{"formula": "HfTiGe2O8", "sg": "Cm, No. 8", "case": "N_O center (site 4 of 8), 1/24 substitution", "xc": "HSE06", "lattice parameter along the a axis [Å]": 10.46, "b-axis lattice constant [Å]": 3.768, "length of lattice vector c [Å]": 7.554, "mean distance between the dopant and its 3 nearest neighbours [Å]": 1.977, "relative change in volume per atom [%]": 0.567}
{"formula": "fergusonite lanthanum niobate", "sg": "C2/c, No. 15", "xc": "PBEsol", "remark": "doubtful: this method may have relaxed the cell to another structure than the given one", "lattice parameter along the a axis [Å]": 7.549, "b-axis lattice constant [Å]": 11.49, "length of lattice vector c [Å]": 5.344, "experimental value": "a = 7.358, b = 11.538, c = 5.213 Å (single crystal, single-crystal X-ray diffraction, on the paper's own axes)"}
{"formula": "YCo3Cu2", "sg": "P6/mmm, No. 191", "case": "Al_Co center, 1/18 substitution", "xc": "r²SCAN", "lattice parameter along the a axis [Å]": 4.864, "length of lattice vector c [Å]": 4.142, "mean distance between the dopant and its 8 nearest neighbours [Å]": 2.497, "relative change in volume per atom [%]": 0.723}
{"formula": "Fe3CoPd2Ni6", "sg": "Pm, No. 6", "case": "Ga_Fe center (next to 9 Ni and 3 Pd), 1/6 substitution", "xc": "r²SCAN", "lattice parameter along the a axis [Å]": 5.124, "b-axis lattice constant [Å]": 3.576, "length of lattice vector c [Å]": 8.064, "mean distance between the dopant and its 12 nearest neighbours [Å]": 2.572, "relative change in volume per atom [%]": 0.403}
{"formula": "Ca2Sn3O8", "sg": "C2/m, No. 12", "case": "Ga_Sn center (site 1 of 2), 1/6 substitution", "xc": "r²SCAN", "lattice parameter along the a axis [Å]": 11.37, "b-axis lattice constant [Å]": 6.297, "length of lattice vector c [Å]": 5.274, "mean distance between the dopant and its 6 nearest neighbours [Å]": 1.999, "relative change in volume per atom [%]": -1.786}
{"formula": "wolframite-type zinc molybdate", "case": "W_Mo center, 1/4 substitution", "xc": "r²SCAN", "lattice parameter along the a axis [Å]": 4.676, "b-axis lattice constant [Å]": 5.736, "length of lattice vector c [Å]": 4.882, "mean distance between the dopant and its 4 nearest neighbours [Å]": 1.845, "relative change in volume per atom [%]": 0.138}
{"formula": "Ti4Mo4C3N5", "sg": "P3m1, No. 156", "case": "B_N center (site 3 of 5), 6.67% B-doped", "xc": "r²SCAN", "lattice parameter along the a axis [Å]": 2.937, "length of lattice vector c [Å]": 21.82, "mean distance between the dopant and its 6 nearest neighbours [Å]": 2.181, "relative change in volume per atom [%]": 0.823}
{"formula": "TiTaCo3Cu", "sg": "R3m", "case": "Nb substituting for Ti, 1 in 4", "xc": "PBEsol", "lattice parameter along the a axis [Å]": 4.746, "length of lattice vector c [Å]": 11.33, "mean distance between the dopant and its 16 nearest neighbours [Å]": 2.798, "relative change in volume per atom [%]": 0.500}
{"formula": "In4Ga3Sb7", "sg": "I-4m2, No. 119", "case": "Ge_Ga center (site 2 of 2), 1/6 substitution", "xc": "r²SCAN", "lattice parameter along the a axis [Å]": 4.529, "length of lattice vector c [Å]": 44.66, "mean distance between the dopant and its 4 nearest neighbours [Å]": 2.735, "relative change in volume per atom [%]": 0.919}
{"formula": "CsAlTe3", "sg": "P21/c, No. 14", "xc": "HSE06", "lattice parameter along the a axis [Å]": 8.358, "b-axis lattice constant [Å]": 14.14, "length of lattice vector c [Å]": 7.387}
{"formula": "Sn3Ge2Si7", "sg": "Cm, No. 8", "case": "Al_Sn center (next to 3 Si and 1 Sn), 16.7% Al-doped", "xc": "r²SCAN", "lattice parameter along the a axis [Å]": 13.44, "b-axis lattice constant [Å]": 3.972, "length of lattice vector c [Å]": 11.60, "mean distance between the dopant and its 4 nearest neighbours [Å]": 2.506, "relative change in volume per atom [%]": -1.687}
{"formula": "Pd4AuCu", "sg": "P4/mmm", "xc": "r²SCAN", "lattice parameter along the a axis [Å]": 2.784, "length of lattice vector c [Å]": 11.44, "ρ_calc [g/cc]": 12.85, "average nearest-neighbor distance [Å]": 2.690, "closest atom–atom distance [Å]": 2.600}
{"formula": "Cs2NbClI5", "sg": "I4mm, No. 107", "case": "Br_Cl center, 1/4 substitution", "xc": "r²SCAN", "lattice parameter along the a axis [Å]": 8.264, "length of lattice vector c [Å]": 11.29, "⟨dNN⟩ at the dopant site [Å]": 2.562, "relative change in volume per atom [%]": 0.101}
{"formula": "V2CoAl", "sg": "I4/mmm, No. 139", "xc": "r²SCAN", "lattice parameter along the a axis [Å]": 4.059, "length of lattice vector c [Å]": 12.26}
{"formula": "TlIn5S6", "sg": "P21/m, No. 11", "case": "Ga_Tl center, 1/4 substitution", "xc": "r²SCAN", "lattice parameter along the a axis [Å]": 8.855, "b-axis lattice constant [Å]": 3.939, "length of lattice vector c [Å]": 17.68, "mean distance between the dopant and its 13 nearest neighbours [Å]": 3.634, "relative change in volume per atom [%]": -0.437}
{"formula": "Zr2FePd9", "sg": "P4/mmm", "case": "V substituting for Zr, 1 in 4", "xc": "r²SCAN", "lattice parameter along the a axis [Å]": 3.942, "length of lattice vector c [Å]": 11.78, "mean distance between the dopant and its 12 nearest neighbours [Å]": 2.776, "relative change in volume per atom [%]": -1.484}
{"formula": "Cd4SnS4Se", "sg": "Cm, No. 8", "xc": "PBEsol", "lattice parameter along the a axis [Å]": 6.745, "b-axis lattice constant [Å]": 3.894, "length of lattice vector c [Å]": 16.06}
{"formula": "Mo3B2", "sg": "P4/mbm, No. 127", "case": "Y_Mo center (12-fold site), 4.17% Y-doped", "xc": "r²SCAN", "lattice parameter along the a axis [Å]": 6.048, "length of lattice vector c [Å]": 3.161, "mean distance between the dopant and its 12 nearest neighbours [Å]": 2.709, "relative change in volume per atom [%]": 1.796}
{"formula": "MnGa", "sg": "R-3m, No. 166", "case": "Ti_Mn center (site 1 of 3), 1/13 substitution", "xc": "PBEsol", "lattice parameter along the a axis [Å]": 12.47, "length of lattice vector c [Å]": 7.560, "mean distance between the dopant and its 12 nearest neighbours [Å]": 2.550, "relative change in volume per atom [%]": 1.665}
{"formula": "Ni2H", "sg": "P-3m1, No. 164", "xc": "r²SCAN", "lattice parameter along the a axis [Å]": 2.517, "length of lattice vector c [Å]": 4.188}
{"formula": "CrAl3", "sg": "I4/mmm", "case": "Mo substituting for Cr, 1 in 8", "xc": "r²SCAN", "lattice parameter along the a axis [Å]": 3.818, "length of lattice vector c [Å]": 8.086, "mean distance between the dopant and its 12 nearest neighbours [Å]": 2.759, "relative change in volume per atom [%]": 0.287}
{"formula": "CsCl-type MnPd", "case": "Pb_Mn center, 1/16 substitution", "xc": "PBEsol", "lattice parameter along the a axis [Å]": 3.075, "mean distance between the dopant and its 8 nearest neighbours [Å]": 2.734, "relative change in volume per atom [%]": 2.420}
{"formula": "Ta3WCr8", "sg": "P3m1, No. 156", "xc": "r²SCAN", "lattice parameter along the a axis [Å]": 4.849, "length of lattice vector c [Å]": 7.947}
{"formula": "cubic cuprous nitride", "case": "Pd_Cu center, 1/24 substitution", "xc": "r²SCAN", "lattice parameter along the a axis [Å]": 3.800, "mean distance between the dopant and its 2 nearest neighbours [Å]": 2.025, "relative change in volume per atom [%]": 0.843}
{"formula": "NaGaBr4", "sg": "Pnma", "case": "S substituting for Br (site 1 of 3), 1 in 16", "xc": "HSE06", "lattice parameter along the a axis [Å]": 14.04, "b-axis lattice constant [Å]": 7.649, "length of lattice vector c [Å]": 7.762, "⟨dNN⟩ at the dopant site [Å]": 2.236, "relative change in volume per atom [%]": -0.848}
{"formula": "HfNi15Mn16", "sg": "Fm-3m, No. 225", "xc": "r²SCAN", "lattice parameter along the a axis [Å]": 11.76}
{"formula": "HfPdCu", "sg": "P4/nmm, No. 129", "case": "Co_Pd center, 1/8 substitution", "xc": "r²SCAN", "lattice parameter along the a axis [Å]": 3.371, "length of lattice vector c [Å]": 8.339, "mean distance between the dopant and its 10 nearest neighbours [Å]": 2.766, "relative change in volume per atom [%]": -1.185}
{"formula": "K2ZnO2", "sg": "Ibam, No. 72", "case": "Ag_K center, 1/12 substitution", "xc": "r²SCAN", "lattice parameter along the a axis [Å]": 6.043, "b-axis lattice constant [Å]": 10.14, "length of lattice vector c [Å]": 5.413, "mean distance between the dopant and its 10 nearest neighbours [Å]": 2.856, "relative change in volume per atom [%]": -0.645}
{"formula": "GaAlPAs", "sg": "Pmm2, No. 25", "xc": "r²SCAN", "lattice parameter along the a axis [Å]": 3.937, "b-axis lattice constant [Å]": 3.937, "length of lattice vector c [Å]": 5.562}
{"formula": "NbIr3", "sg": "Pm-3m", "case": "Sb substituting for Ir, 1 in 24", "xc": "r²SCAN", "lattice parameter along the a axis [Å]": 3.917, "mean distance between the dopant and its 12 nearest neighbours [Å]": 2.831, "relative change in volume per atom [%]": 1.343}
{"formula": "ordered SnS1.5Te0.5", "sg": "P3m1, No. 156", "xc": "r2SCAN+D3(BJ)", "lattice parameter along the a axis [Å]": 3.758, "length of lattice vector c [Å]": 12.37}
{"formula": "MnFeRh4Al2", "sg": "P4/mmm, No. 123", "case": "Mg_Mn center, 1/4 substitution", "xc": "r²SCAN", "lattice parameter along the a axis [Å]": 4.237, "length of lattice vector c [Å]": 5.995, "mean distance between the dopant and its 8 nearest neighbours [Å]": 2.625, "relative change in volume per atom [%]": 0.139}